Calculated properties

## trigonal K3O6RbSe2 in P-3, No. 147
HSE06 results
calculated least direct gap: 5.89 eV
calculated band gap with spin-orbit coupling: 5.66 eV

## tetragonal InPS4 in I-4, No. 82
r2SCAN results
calculated least direct gap: 2.93 eV
experiment: band gap = 3.44 eV

## monoclinic Cl8NaPb2Pu in P2/m, No. 10
HSE06 results
calculated least direct gap: 3.45 eV

## LiBaInO3 in P21/m
HSE06 results
calculated least direct gap: 4.34 eV
calculated band gap with spin-orbit coupling: 4.28 eV

## monoclinic GdO8RbW2 in C2/c, No. 15
HSE06 results
calculated least direct gap: 5.20 eV
calculated band gap with spin-orbit coupling: 5.17 eV

## orthorhombic O7Rb3U2 in Cmcm, No. 63
HSE06 results
calculated least direct gap: 2.88 eV

## tetragonal Br2Cl4Cs2Pu in I4/mmm, No. 139
HSE06 results
calculated least direct gap: 2.85 eV

## monoclinic CrCsS4Sn in Pm, No. 6
HSE06 results
calculated least direct gap: 2.38 eV
calculated band gap with spin-orbit coupling: 1.99 eV